First-principles data

r²SCAN+rVV10 gives Ta2C (01-11) on a NaMgAs (101) substrate (remark: this method failed a lab check: work of separation) a work of separation of 1.19 J/m².

r²SCAN+rVV10 with HSE06 band edges gives P-3m1 CaMg2Bi2(0001) on P63/mmc BaAgSb(0001) a valence offset (film less substrate) of 0.0350 eV and a conduction offset (film less substrate) of 0.250 eV.

r²SCAN+rVV10 gives V (100) on a SrO (100) substrate (remark: this method failed a lab check: work of separation) a work of separation of 1.18 J/m².

r²SCAN+rVV10 with HSE06 band edges predicts that Cu15Si4 (100)/YN (100) (remark: this method failed a lab check: a barrier's change between two metals on one substrate) has an electron barrier of -0.203 eV and a hole barrier of 1.27 eV.

r²SCAN+rVV10 gives the WSi2 (110)/ML HfSe2 contact a unrelaxed work of separation of 0.760 J/m², a spacing of 2.80 Å, a work function of the contact of 4.28 eV and a change of vacuum level on adding the sheet of 0.554 eV.

r²SCAN+rVV10 predicts that P21/m TaSe3(001) on I4/mcm TiSb2(112) has a work of separation of 0.698 J/m², a shortest distance across of 2.56 Å and a contact potential of 1.07 eV.

r²SCAN+rVV10 with HSE06 band edges predicts that Ge (100) with a LiCoO2 (10-14) overlayer has a valence offset (film less substrate) of -2.30 eV and a conduction offset (film less substrate) of 1.28 eV.

r²SCAN+rVV10 predicts that AuZn (100) on an In6WO12 (12-3-1) substrate (remark: this method failed a lab check: work of separation) has a work of separation of 1.57 J/m².

DFT (r2SCAN) gives rock-salt CaO (space group Fm-3m) a formation energy of -3.2 eV/atom. Measurements on it find a formation enthalpy of -635 kJ/mol (298 K, Kubaschewski thermochemical tables).

r²SCAN+rVV10 gives YOF (0001) on a Ca4Sb2O (001) substrate a work of separation of 0.576 J/m², a shortest distance across of 2.32 Å and an interface dipole of -0.832 eV.

r²SCAN+rVV10 with HSE06 band edges gives ZrSiS (001)/TlF3 (010) (remark: this method failed a lab check: a barrier's change between two metals on one substrate) an electron barrier of -0.794 eV and a hole barrier of 4.03 eV.

r²SCAN+rVV10 with HSE06 band edges gives Pm-3m NdHg(110) on Fm-3m NaI(100) (remark: this method failed a lab check: a barrier's change between two metals on one substrate; 4f levels left out) an electron barrier of 1.03 eV and a hole barrier of 3.44 eV.

r²SCAN+rVV10 gives YAg (111) on a Si (111) substrate (remark: this method failed a lab check: work of separation) a work of separation of 2.75 J/m².

r²SCAN+rVV10 predicts that Ag (111) on a Ca2Si (100) substrate has a shortest distance across of 2.67 Å and an interface dipole of 2.64 eV.

DFT (r2SCAN) predicts that the Hf–Cd2SeTe (001) interface has an interface energy of -0.313 J/m².

DFT (r2SCAN) gives Ni2HfGa (space group Fm-3m) a volume of 14 Å³/atom. Measurements on it find a volume of 13.81 Å³/atom (diffraction).